PdNi (Pm-3m) by r²SCAN → volume per atom 12.9 Å3/atom
rock-salt MgS by r2SCAN+D3(BJ) → volume per atom 17.3 Å3/atom [expt.: volume = 17.61 Å³/atom (diffraction)]
ClCsO₂ (C2/c) by HSE → volume per atom 29.2 Å3/atom
AsH₂Rb (Imm2) by r²SCAN → volume per atom 24.5 Å3/atom
B3AlP3As (Amm2), at 1.5 GPa by GFN1-xTB (tight binding) → volume per atom 14.4 Å3/atom
SrGe2Br6 (C2/m) by r2SCAN+rVV10 → volume per atom 31.7 Å3/atom
PbSSeSn (P2/m), +0.8% biaxial strain in the (010) plane by MACE-MPA-0 (machine-learned potential) → volume per atom 27.9 Å3/atom
SnGeP2 (I-42d) by HSE → volume per atom 22.5 Å3/atom
BGaP₂ (P4̄m2), -1.6% uniaxial strain along [100] by PET-OMat-S (machine-learned potential) → volume per atom 15.8 Å3/atom
H₆PdPt (R3̄), +1.6% biaxial strain in the (10-10) plane by TM → volume per atom 7.9 Å3/atom
Al₂As₂InN (I4̄m2), +1% biaxial strain in the (001) plane by SCAN+rVV10 → volume per atom 19.0 Å3/atom
tetragonal O₃PbTi, -1% biaxial strain in the (110) plane by DFT-LDA (remark: doubtful: it relaxed to a cell whose proportions differ from the given one's by over 8%) → volume per atom 11.9 Å3/atom [expt.: unstrained O3PbTi (P4mm): volume = 12.62 Å³/atom (298 K, diffraction)]
LuOY₃ (Pm3̄m) by OFR2 → volume per atom 23.2 Å3/atom
Cu3Au-type PbPt₃ by EAM (force field) → volume per atom 18.8 Å3/atom [expt.: volume = 16.71 Å³/atom (diffraction)]
Ga₄NP₃ (Cm) by PET-OMAD-S (machine-learned potential) → volume per atom 17.7 Å3/atom
BeCd4S2Te3 (R3m) by LDA+U → volume per atom 26.8 Å3/atom
As₂Fe (I4/mcm) by HSE → volume per atom 13.8 Å3/atom [expt.: As2Fe (Pnnm): volume = 15.24 Å³/atom (diffraction)]
MoNb (Imma) by r²SCAN → volume per atom 16.7 Å3/atom
ClI₅In₂KY (P1) by HISS → volume per atom 45.0 Å3/atom
MgPd3Pt2 (P-3m1) by GGA-PBEsol → volume per atom 15.0 Å3/atom
BiIn₄Sb₃ (P4̄3m) by PET-OMat-S (machine-learned potential) → volume per atom 37.5 Å3/atom
ScAlN2 (P4/nmm) by HSE → volume per atom 10.0 Å3/atom
Pt₂S₂SiSn (P2₁) by GGA-PBEsol → volume per atom 17.5 Å3/atom
Al₂CaCu₄Hf (P6̄m2) by rVV10 → volume per atom 16.9 Å3/atom